Formula  Space group  Case  experiment  Theory  Remark  V/N [Å^3/atom]
BaAg2S2  I4/mmm, #139  -  BaAg2S2 (P-3m1): volume 23.97 Å³/atom (diffraction)  MS1  -  22.8
MgAg2Cu  I4/mmm, #139  under biaxial strain of +1.2% in the (110) plane  -  vdW-DF3-opt1  -  15.9
Tl2HfCl2Br4  C2/m, #12  -  -  r2SCAN meta-GGA  -  31.4
Pb2Sn2MgTe5  R3m  -  -  SevenNet-l3i5 (machine-learned potential)  -  32.8
LiCoNiGe  F-43m  -  -  OFR2  -  10.8
NaLaS2  R-3m  -  -  mBEEF  -  25.3
FeRuB2  Imm2, #44  -  -  HISS  -  9.3
elemental fluorine  R-3m, #166  at 3 GPa  -  r2SCAN+D3(BJ)  doubtful  11.7